{"formula": "L12 titanium trialuminide", "case": "(001)-plane biaxial strain: +0.5%", "xc": "DFT (r2SCAN)", "softest optical mode frequency at q = 0 (negative if unstable) [cm-1]": 266.5}
{"formula": "RbGaAsH", "sg": "P3m1", "xc": "optPBE-vdW", "formation energy per atom [eV atom⁻¹]": -0.42}
{"formula": "Ca₃PBr₃", "sg": "Pm3̄m", "xc": "r2SCAN+D3(BJ)-ATM", "cell volume per atom [Å3/atom]": 28.4}
{"formula": "TiHf₂Mg₂", "sg": "I4/mmm", "xc": "hybrid DFT (HSE06)", "softest optical mode frequency at q = 0 (negative if unstable) [cm-1]": 68.75}
{"formula": "SnCd₄Te₅", "sg": "I4/mmm", "xc": "MACE-MPA-0 (machine-learned potential)", "formation energy per atom [eV atom⁻¹]": -0.31}
{"formula": "Ga₂LiRbS₄", "sg": "I4̄", "case": "(100)-plane biaxial strain: +2%", "xc": "DFT (LDA)", "theoretical bandgap energy [eV]": 2.16}
{"formula": "Al₃In₂P₄As", "sg": "R3m", "xc": "GFN1-xTB (tight binding)", "bulk modulus K [GPa]": 67}
{"formula": "Al₃GaPAs₃", "sg": "Pm", "xc": "PET-OMAD-S (machine-learned potential)", "bulk modulus K [GPa]": 70}
{"formula": "CoTaGe", "sg": "P4/nmm", "case": "+0.75% axial strain in the [001] direction", "xc": "r2SCAN-L", "average DOS within approximately ±0.2 eV of the Fermi level [states/eV per atom]": 0.415}
{"formula": "Co₃TaTi₄", "sg": "P4/mmm", "xc": "DFT (r2SCAN)", "remark": "without LO-TO splitting", "highest-frequency Γ mode without LO–TO splitting [cm-1]": 321}
{"formula": "Ga₂SeI₄", "sg": "I4/mmm", "xc": "PET-OMAD-S (machine-learned potential)", "c44 [GPa]": 4.80, "polycrystalline Poisson's ratio ν (Hill average)": 0.288, "longitudinal wave velocity of the polycrystalline aggregate [km s⁻¹]": 2.402, "transverse acoustic velocity vT in polycrystalline form [km s⁻¹]": 1.310, "Debye temperature from elastic constants [K]": 134.2}
{"formula": "AgPd₂Lu", "sg": "P4/mmm", "xc": "HISS", "bulk modulus K [GPa]": 121}
{"formula": "cubic magnesium peroxide", "xc": "DFT (r2SCAN)", "theoretical bandgap energy [eV]": 4.58, "experiment": "MgO2 (Pa-3): optical gap 4.41 eV (nanostructure, UV-Vis absorption)"}
{"formula": "Hg₂Mg₂STe₃", "sg": "R3m", "xc": "MACE-MPA-0 (machine-learned potential)", "cell volume per atom [Å3/atom]": 33.3}
{"formula": "ZrHfP₂S₂", "sg": "Imm2", "case": "lattice parameters set to HfZrAs₂S₂ values", "xc": "DFT-PBEsol", "remark": "without LO-TO splitting", "highest-frequency Γ mode without LO–TO splitting [cm-1]": 333}
{"formula": "NiCuSn4", "sg": "P4/mmm", "xc": "AM05", "softest optical mode frequency at q = 0 (negative if unstable) [cm-1]": 63.71}